First-principles data

Experiment gives ZnTe (F-43m) an electron mass of 0.13 m_e. GGA-PBEsol predicts that ZnTe (F-43m) has an electron effective mass of 0.09 electron masses.

mBJ gives NaAgGa2Se4 (I-42m) an electron effective mass of 0.24 electron masses.

LDA predicts that Ba₂Zn₂PSbO (Cm) has an electron effective mass of 0.23 electron masses.

r²SCAN gives Na₃VTe₄ (I4̄3m) an electron effective mass of 0.46 electron masses.

r²SCAN predicts that CdHgZn₃Se₅ (Imm2) (biaxially strained by +1% in the (001) plane) has an electron effective mass of 0.09 electron masses.

r²SCAN gives BaPbHf₂O₆ (Fm3̄m) an electron effective mass of 0.38 electron masses.

HSE06 gives K2CdSnI6 (R3) (+1% biaxial strain in the (0001) plane) an electron effective mass of 0.35 electron masses.

rev-vdW-DF2 gives Sr₃Bi₂Se₆ (R3̄m) (+2.4% axial strain in the [11̄00] direction) an electron effective mass of 0.23 electron masses.